{"formula": "FeHf2N", "sg": "R-3m", "xc": "GGA-PBEsol", "density of states N(E) averaged over approximately E_F ± 0.2 eV [states/eV per atom]": 0.415, "mean carrier speed at the Fermi energy [10⁵ m/s]": 3.571, "spin polarisation in the vicinity of the Fermi level [%]": -5.70, "maximum spin magnetic moment on a single atom [μ_B]": 0.972}
{"formula": "AlAgMg2", "sg": "P63/mmc", "xc": "GGA-PBEsol", "cell volume per atom [Å^3/atom]": 19.0}
{"formula": "TlAgNa2F6", "sg": "R3", "xc": "r²SCAN", "remark": "doubtful", "hole effective mass (harmonic mean over directions) [m_e]": 7.839}
{"formula": "TiSn3Se8", "case": "sheet, on the lattice of ZrSn3Se8", "xc": "v2-sregTM", "electron work function [eV]": 5.92}
{"formula": "AuLa", "sg": "Pnma", "xc": "HSE", "density of states N(E) averaged over approximately E_F ± 0.2 eV [states/eV per atom]": 0.497}
{"formula": "beta1-AlCu3", "sg": "Fm-3m", "case": "biaxial ε_∥ = -0.75%, (110) plane", "xc": "EAM (force field)", "E(ε) − E(0) [meV atom⁻¹]": 1.560, "⟨σ_∥⟩ (tension positive) [GPa]": -3.083}
{"formula": "ordered Hg0.5Zn0.5Se", "sg": "Ima2", "xc": "Stillinger-Weber (force field)", "cell volume per atom [Å^3/atom]": 25.3}
{"formula": "PtCs4O4", "sg": "C2/m", "xc": "BLYP", "density of states N(E) averaged over approximately E_F ± 0.2 eV [states/eV per atom]": 1.328}
{"formula": "ordered Cs1.5Rb0.5KP", "sg": "P3m1", "xc": "HSEsol", "calculated direct gap E_g,dir [eV]": 0.802}
{"formula": "Bi3Ba4LiO12", "sg": "Im-3m", "xc": "HSE", "calculated direct gap E_g,dir [eV]": 2.062}
{"formula": "NiSr3O4", "sg": "R-3c", "xc": "GAM", "net spin moment [μB per atom]": 0.25}
{"formula": "HgO", "sg": "P3221", "case": "-0.75% biaxial strain in the (10-10) plane", "xc": "HSE06+D3", "lattice parameter c [Å]": 8.785, "density [g/cm^3]": 10.53, "mean distance to the closest neighbouring atom [Å]": 2.033, "shortest Hg nearest-neighbour distance [Å]": 2.033, "longest Hg bond length in the first coordination shell [Å]": 2.033, "strain perpendicular to the (10-10) plane [%]": 0.478, "measured": "unstrained HgO (P3121): a = 3.577, c = 8.681 Å (diffraction); unstrained HgO (trigonal, P3121): density = 11.14 g/cm³"}
{"formula": "Mo4Cr2Nb3", "sg": "P-3m1", "xc": "MACE-MPA-0 (machine-learned potential)", "cell volume per atom [Å^3/atom]": 15.6}
{"formula": "ZrYGe", "sg": "P4/nmm", "xc": "GGA-PBEsol", "enthalpy of formation [eV/atom]": -0.78}
{"formula": "Al5W2Ti", "sg": "P4/mmm", "xc": "r²SCAN", "density of states N(E) averaged over approximately E_F ± 0.2 eV [states/eV per atom]": 0.536}
{"formula": "Ga3Al3S6TeSe2", "sg": "Cm", "case": "+3% biaxial strain parallel to (001), zero out-of-plane strain", "xc": "TASK", "calculated E_gap [eV]": 1.64}